DFT results

## palladium thiophosphate [P-3m1, no. 164], geometry optimized at the r²SCAN+rVV10 level
mBJ results
calculated Eg^dir: 1.95 eV

## ferric oxychloride [Pmmn, no. 59]
r2SCAN meta-GGA results
spin contribution to the Fe magnetic moment: 3.74 Bohr magnetons

## Th3P4-type La3Se4
rVV10 results
unit cell dimension a: 9.187 Å
expt.: a = 9.048 Å (diffraction)

## crednerite CuMnO2
DFT (PBEsol) results
mean atomic volume: 11.1 A^3/atom
expt.: volume 11.38 Å³/atom (diffraction)

## tetragonal tungsten monoboride
HSE06+D3 results
heat of formation: -0.45 eV/atom
expt.: formation enthalpy -17 kcal/mol (298 K)

## spodumene (LiAlSi2O6)
rev-vdW-DF2 results
unit cell dimension a: 9.561 Å
b: 8.415 Å
unit cell dimension c: 5.251 Å
lattice angle β: 110.44 degrees
expt.: a = 9.465, b = 8.393, c = 5.219 Å (single crystal, single-crystal XRD at ambient pressure, on the paper's own axes)

## orthorhombic LaInO3 [Pnma]
HSE06 hybrid DFT results
unit cell dimension a: 5.940 Å
b: 8.242 Å
unit cell dimension c: 5.716 Å
expt.: a = 5.722 Å (orthorhombic perovskite, a, setting, on the paper's own axes)

## SrIn2As2 [P6_3/mmc, no. 194]
vdW-DF-cx results
heat of formation: -0.62 eV/atom

## bismuth telluride iodide [P3m1, no. 156]
DFT (PBEsol) results
unit cell dimension a: 4.338 Å
unit cell dimension c: 6.874 Å
expt.: a = 4.336, c = 6.84 Å

## sodium [Im-3m, no. 229]
PBE0 results
mean atomic volume: 37.7 A^3/atom
expt.: volume 39.49 Å³/atom (293 K, diffraction)

## Ru2Ge3 [P-4c2, no. 116]
BLYP results
unit cell dimension a: 5.880 Å
unit cell dimension c: 9.610 Å
expt.: a = 5.709 Å (tetragonal Ru2Si3 type, x-ray diffraction)

## chromic sulfate [R-3, no. 148]
optB86b-vdW results
spin contribution to the Cr magnetic moment: 2.37 Bohr magnetons

## zircon-type lutetium orthovanadate [I4_1/amd, no. 141]
r²SCAN+D4 results
remark: the highest of several in any direction
longitudinal-optical (LO) phonon frequency at the Brillouin zone center: 977 cm-1

## rock-salt calcium selenide [Fm-3m, no. 225]
r²SCAN+rVV10 results
high-frequency dielectric constant: 5.13
expt.: electronic permittivity 5.1 (rock-salt)

## sulvanite-type copper niobium selenide
DFT (PBE) results
mean atomic volume: 23.5 A^3/atom

## rock-salt gadolinium mononitride
revPBE+D3 results
mean atomic volume: 14.9 A^3/atom
expt.: volume 15.62 Å³/atom (diffraction)

## alpha-tellurium dioxide
r2SCAN meta-GGA results
cohesive energy per atom: 3.71 eV/atom
expt.: cohesive energy 3.57 eV per atom (heats of formation)

## Na3Sn2ClF6 [R-3c, no. 167]
optB88-vdW results
heat of formation: -2.57 eV/atom

## α-BaZn2As2
revPBE+D3 results
heat of formation: -0.65 eV/atom

## tetragonal thallium indium ditelluride, geometry optimized at the r²SCAN+rVV10 level
QSGW with the vertex results
calculated Eg^dir: 1.41 eV

## cesium tetrachlorocuprate(II) [Pnma, no. 62]
r²SCAN0 results
effective isotropic shear modulus μ: 4.56 GPa
Young's modulus of a randomly oriented polycrystal: 12.3 GPa
ν_iso: 0.351
c11: 23.9 GPa
c12: 7.2 GPa
c13: 10.6 GPa

## Li2BeF4 [R-3]
HSEsol results
unit cell dimension a: 13.211 Å
unit cell dimension c: 8.828 Å
expt.: a = 13.281, c = 8.888 Å (X-ray diffraction)

## C14 CaMg2
OFR2 results
mean atomic volume: 27.4 A^3/atom
expt.: volume 28.62 Å³/atom (diffraction)

## CsCl-type CsI [Pm-3m]
PBE+D3 results
unit cell dimension a: 4.561 Å
expt.: a = 4.56 Å (CsCl type (B2), 298 K)